{"formula": "Pt2SSe5Zr", "sg": "P3m1", "xc": "DFT-LDA", "density of states N(E) averaged over approximately E_F ± 0.2 eV [states/eV per atom]": 0.165}
{"formula": "NbCo3Te4", "sg": "P-43m", "xc": "r2SCAN meta-GGA", "ΔH_f [eV per atom]": 0.0}
{"formula": "CH4N2Se", "sg": "Pmc2_1", "case": "[100]–[001] shear strain: +3.6%", "xc": "HSE06+D3", "⟨d_NN⟩ [Å]": 1.160, "smallest first-neighbour distance of hydrogen [Å]": 1.012, "d_max from H to its first coordination shell [Å]": 1.018}
{"formula": "PtRu3Si4Zr2", "sg": "P-4m2", "xc": "r2SCAN meta-GGA", "V/N [Å³/atom]": 16}
{"formula": "CoPtPd2Si5", "sg": "P3m1", "case": "-1.5% uniaxial strain along [0001]", "xc": "rMS-RPBEl", "density of states N(E) averaged over approximately E_F ± 0.2 eV [states/eV per atom]": 0.376}
{"formula": "Cu7Ge2V", "sg": "I4/mmm", "xc": "GGA-PBEsol", "total magnetic moment per atom [μB/atom]": 0.3}
{"formula": "Pb2Cd6Se4Te3S", "sg": "Fmm2", "xc": "GGA-PBEsol", "remark": "doubtful", "harmonic mean of the directional hole effective masses [m_e]": 1.045}
{"formula": "beta-lithium phosphate", "sg": "Pmn2_1", "xc": "DFT-LDA", "calculated minimum direct energy gap [eV]": 6.038, "experiment": "Li3PO4 (Pnma): optical gap = 8.16 eV (single crystal, 293 K, optical absorption edge at K = 100 cm-1)"}
{"formula": "CuO2Zn", "sg": "P3m1", "case": "-2% strain applied along the [1-100] axis", "xc": "r2SCAN meta-GGA", "density of states N(E) averaged over approximately E_F ± 0.2 eV [states/eV per atom]": 0.654, "Fermi velocity averaged over the Fermi surface [10⁵ m/s]": 2.238, "elastic strain energy [meV atom⁻¹]": 1.321, "σ_uniaxial (tensile > 0) [GPa]": -1.824}
{"formula": "MgNaSb", "sg": "P4/nmm", "case": "+1% strain applied along the [110] axis", "xc": "GGA-PBEsol", "remark": "without LO-TO splitting", "highest optical phonon frequency at Γ [1/cm]": 278}
{"formula": "AsGa4In3P6", "sg": "Cm", "xc": "PET-MAD-S 1.6 (machine-learned potential)", "lowest Γ-point phonon frequency excluding acoustic modes (imaginary reported as negative) [1/cm]": 60.16}
{"formula": "F6K2LaNa", "sg": "P4/mcc", "xc": "GGA-PBEsol", "ΔE relative to the I4/m configuration [meV atom⁻¹]": 53.29}